r2SCAN+D3(BJ) run on Cd3Br4Cl2 (space group P-1, #2), two-dimensional crystal, 2-layer stack finished: cleavage energy Ecl = 0.20 J/m2
GGA-PBE run on ordered Ga0.6Al0.4Sb (space group Imm2, #44) finished: calculated density = 4.809 g/cm3, average nearest-neighbor distance = 2.692 Å, lattice constant a = 4.406 Å, lattice parameter b = 22.00 Å, lattice parameter c = 6.212 Å, Ga–neighbour distance averaged over the 4 closest atoms = 2.693 Å
PET-OMat-S (machine-learned potential) run on ordered Ta0.75Nb0.25SiC2 (space group I-4m2, #119), neutral silicon vacancy, supercell size: 32 atoms, reference: pure elements finished: E_form = 2.21 eV
revPBE+D3(BJ) run on (11-20) ordered Cd0.5Zn0.5Se surface (space group R3m, #160), 6.3 Å thick finished: calculated smallest valence-to-conduction band gap at the same k-point = 1.801 eV; vs experimental value: bulk Cd0.5Zn0.5Se (alloy, F-43m): band gap = 2.1 eV (experimental value quoted from Adachi's 2009 compilation)
r²SCAN run on (11-20) Cu2InScO4 surface (space group P-3m1, #164), 6.5 Å thick finished: electron affinity χ = 3.68 eV
PBEsol+SOC run on tetragonal WSi2 (space group I4/mmm), under +2% of biaxial strain in the (001) plane finished: DOS near EF (about ±0.4 eV) = 0.127 states/eV per atom
GGA-PBEsol run on ordered K0.75Na0.25InTe2 (space group P422, #89) finished: cell volume per atom = 32.5 Å³ per atom
LDA run on HfZrS4 (space group C2/m), sheet, 1 layer finished: calculated Eg = 1.06 eV
PET-OMat-S (machine-learned potential) run on (1 1 0) MgLuYAl surface (space group F-43m, #216), 10.2 Å thick finished: γ_surf = 1.00 J/m2
GGA-PBEsol run on ordered Hf0.5Ti0.5Si, (100)-oriented slab, about 7 Å thick, orientation given in the ordered crystal's axes, with vanadium in place of the outermost titanium finished: DOS near EF (about ±0.2 eV) = 0.657 states/eV per atom, near-EF spin polarization = 19.35 %, largest atomic spin magnetic moment = 1.226 μ_B
PBE+D3(BJ) run on ordered WS1.75Se0.25 (space group P3m1, #156), chlorine-for-selenium substitution, substitution level 1/4 (remark: doubtful) finished: net spin magnetization integrated over the cell = 0.104 μ_B, largest atomic spin magnetic moment = 0.013 μ_B
LDA run on ThTe2I2 (space group C2/m, #12), two-dimensional crystal, 1-layer (remark: doubtful: it includes the strain energy of another functional's geometry) finished: formation enthalpy = -1.11 eV per atom
GFN1-xTB (tight binding) run on NbMo3S8 (space group Pmm2, #25), neutral sulfur vacancy (site 4 of 4), 24 atoms/cell (remark: doubtful: it relaxed to a cell whose proportions differ from the given one's by over 8%) finished: DOS near EF (about ±0.4 eV) = 0.414 states/eV per atom
r²SCAN run on ordered Sc0.25In0.5Al0.25N (space group Cmmm, #65) finished: calculated Eg = 1.31 eV
HSE06+D3(BJ) run on α-silicon nitride finished: calculated largest energy gap near the Fermi level = 6.087 eV, calculated energy gap between occupied and unoccupied states = 6.087 eV; vs experimental value: optical gap = 5.6 eV (powder, diffuse reflectance edge)
HSE03 run on Mn2VPO7 (space group Cm, #8) finished: calculated Eg = 1.56 eV
PBE+D3(BJ) run on dicalcium nitride (Ca2N) (space group R-3m, #166), (11-20) slab, 5.4 Å thick finished: DOS near EF (about ±0.2 eV) = 0.628 states/eV per atom
PET-OMat-S+D3(BJ) (machine-learned potential) run on Mo3S4SeTe (space group Cm, #8) finished: cell volume per atom = 19.0 Å³ per atom
GGA-PBE run on (1 1 0) ZrPtGe surface (space group F-43m, #216), 4.3 Å thick (remark: doubtful: it includes the strain energy of another functional's geometry) finished: γ_surf = 1.70 J/m2
PET-MAD-S 1.6 (machine-learned potential) run on (1 1 0) ordered Hf0.5Ti0.5C surface (space group P4/mmm, #123), 8.9 Å thick finished: γ_surf = 1.85 J/m2
GGA-PBEsol run on (1 0 0) ordered Sc0.6Al0.4N surface (space group C2/m, #12), 8.8 Å thick finished: average nearest-neighbor distance = 1.960 Å, distance between the top and bottom atomic planes of the slab = 7.693 Å, min. internuclear distance = 1.814 Å
GGA-PBEsol run on Cd6SSe2Te3 (space group P3m1, #156), neutral cadmium vacancy (site 2 of 6), 36 atoms/cell finished: average outward relaxation of the first-neighbor shell around the defect = -0.172 Å, maximum change in position of a host atom = 0.368 Å
MACE-MPA-0 (machine-learned potential) run on Be3La2As4 (space group P-6m2, #187) finished: shear modulus (VRH average) = 29.64 GPa, VRH Young's modulus = 76.02 GPa, C11 = 103.6 GPa, C12 = 41.77 GPa, C13 = 28.44 GPa, C33 = 119.5 GPa
RPBE run on (1 0 0) KAg2SbTe4 surface (space group I-42m, #121), 11.0 Å thick finished: electron affinity χ = 3.95 eV